At the RPBE level, ordered Hf₀.₂₅Zr₀.₇₅Se₂ (space group #12) (+5.4% shear, axes [100] and [010]) shows a calculated band gap of 0.00 eV.

According to vdW-DF2, zincblende GaSb (space group #216) (biaxial ε∥ = +4.5%, (001) plane) has a lowest optical phonon at the zone centre (negative if imaginary) of 161.8 cm⁻¹.

According to PBE, RbVCl₃ (space group #194) (+2.25% biaxial strain parallel to (0001), zero out-of-plane strain) has a largest spin moment on one atom of 2.608 μB, an energy relative to the unstrained cell of 2.174 meV/atom and a mean in-plane stress, positive in tension of 0.671 GPa. When unstrained RbVCl3 (P63/mmc) is measured, the ordered moment is 2.3 μB (for V, extrapolated to 0 K).

According to vdW-DF-C09, WIrO₄ (space group #187) has a volume of 11.5 Å³ per atom.

According to PBEsol, CeOS (space group #216) has a hole mass (harmonic mean over directions) of 1.231 m_e.

According to PBE, rock-salt ScN (space group Fm-3m) (on the lattice of HfN) has a bulk modulus of 189 GPa. In the lab, ScN (Fm-3m) shows a bulk modulus of 221 GPa (powder, synchrotron XRD in a diamond anvil cell to 53.9 GPa).

At the PET-OMat-S (machine-learned potential) level, AgCuCl₂ (space group #156) (+2.4% biaxial strain parallel to (0001), zero out-of-plane strain) (remark: without LO-TO splitting) shows a top optical phonon of 213 cm⁻¹.

According to rev-vdW-DF2, zinc-blende HfC (space group F-43m) (-1.2% uniaxial strain along [111]) has an energy relative to the unstrained cell of 1.066 meV/atom and a uniaxial stress, positive in tension of -1.749 GPa.

At the SevenNet-l3i5 (machine-learned potential) level, ordered Sn₀.₅Ge₀.₅ (space group #186) shows a volume of 29.1 Å³ per atom.

At the PBE level, WGePbO6 (space group P2) shows a volume of 22.6 Å³ per atom.

At the HSE06@PBE level, ordered ZnS₀.₆₂₅Se₀.₃₇₅ (space group #156) shows a calculated smallest direct gap of 2.499 eV.

According to PBEsol, ordered KTa₀.₅Nb₀.₅O₃ (space group #123) (under 4 GPa pressure) has a calculated band gap of 1.61 eV. Experiment gives KTa0.5Nb0.5O3 (alloy) at ambient pressure a band gap of 3.6 eV.

At the GFN1-xTB (tight binding) level, NbW3S8 (space group Imm2) (-1% biaxial strain in the (010) plane) shows a density of states within about 0.4 eV of the Fermi level of 0.356 states/eV per atom, an energy relative to the unstrained cell of 2.165 meV/atom and a mean in-plane stress, positive in tension of -2.187 GPa.

At the LDA level, KMgSb (space group P4/nmm) (-1.5% biaxial strain in the (110) plane) (remark: doubtful) shows a hole mass (harmonic mean over directions) of 0.505 m_e.

At the LDA level, ScNbO4 (space group P-4m2) (at 4 GPa) shows a volume of 9.8 Å³ per atom.

At the rev-vdW-DF2 level, Cu₂Bi₂PNCl₂ (space group #160) (under 1.5 GPa pressure) shows a calculated band gap of 0.00 eV.